Simulation summary

formula	symmetry	system	experiment	functional	remark	result
RbMgAuTe2 (rubidium magnesium gold telluride)	Cmme	-	-	SOGGA	doubtful	average electron effective mass 0.42 mₑ
zinc-blende Si0.5Ge0.5	-	under biaxial strain of +1.2% in the (110) plane	Si0.5Ge0.5 (diamond-type random alloy, Fd-3m): highest zone-centre phonon 490 cm⁻¹ (film, 300 K, Raman scattering)	r2SCAN meta-GGA	without LO-TO splitting	highest optical phonon frequency at Γ 412 cm^-1
CuAl2-type FeGe2	-	-0.8% uniaxial deformation along [001]	-	PBEsol+SOC	-	magnetic moment per atom 0.40 μB per atom
C40 VSi2	P6222	under biaxial strain of +1% in the (11-20) plane	-	HSE06 hybrid DFT	-	density of states within about 0.2 eV of the Fermi energy 0.381 states/eV per atom; E_strained − E_unstrained 3.906 meV atom⁻¹; mean in-plane stress (negative in compression) 4.924 GPa